DFT results

Ga5P3As2 (C2), (100) surface, 8.7 Å film / GGA-PBEsol / valence band maximum below the vacuum level: 4.92 eV
Cd₃Zn₂S₂Se₃ (R3m), (112̄0) surface plane, 6.1 Å thin film / GGA-PBEsol / valence band maximum below the vacuum level: 5.76 eV
AlSiO₃ (P3̄1m), (101̄0) surface plane, 8.2 Å thin film / HISS / valence band maximum below the vacuum level: 7.22 eV
InAl₄PSb₄ (I4̄), (100) surface plane, 9.6 Å thin film / TASK / valence band maximum below the vacuum level: 5.04 eV
4H-germanium, (101̄1) surface plane, 4.2 Å slab, dangling bonds saturated with H / r²SCAN / valence band maximum below the vacuum level: 5.15 eV
K2TiBr4I2 (C2/m), (001) surface, 18.7 Å film / HSE / valence band maximum below the vacuum level: 6.68 eV
Rb₂CdZn₂O₄ (C2/m), (110) surface plane, 9.8 Å thin film / r²SCAN / valence band maximum below the vacuum level: 4.20 eV
HgPbO3 (R-3), (11-20) surface, 11.6 Å film / SCAN / valence band maximum below the vacuum level: 6.79 eV
Ga₂Te₅ (digallium pentatelluride) (Cmc2₁), 2D sheet, number of layers: 1 / HLE16 / valence band maximum below the vacuum level: 6.16 eV
NaSrAs (F4̄3m), (110) surface plane, 15.1 Å thin film / r²SCAN / valence band maximum below the vacuum level: 3.67 eV
Cd₃HgSeTe₃ (Cm), (010) surface plane, 11.3 Å thin film / GGA-PBEsol / valence band maximum below the vacuum level: 5.24 eV
Ca2RhF8 (C2/m), (001) surface, 4.2 Å film / HSE / valence band maximum below the vacuum level: 9.62 eV
MgCdSSe (Pmc2₁), (010) surface plane, 21.5 Å thin film / r2SCAN+D4 / valence band maximum below the vacuum level: 6.37 eV
BeZn₄S₅ (I4̄m2), (100) surface plane, 5.6 Å thin film / sX-LDA / valence band maximum below the vacuum level: 6.71 eV
SnGe3Se3Te (Cm), (010) surface, 4.1 Å film / GGA-PBEsol / valence band maximum below the vacuum level: 4.76 eV
ZnTe (F-43m), (110) surface, 8.6 Å film / r²SCAN / valence band maximum below the vacuum level: 5.45 eV; vs measured: ionisation energy 5.76 eV ((110) face)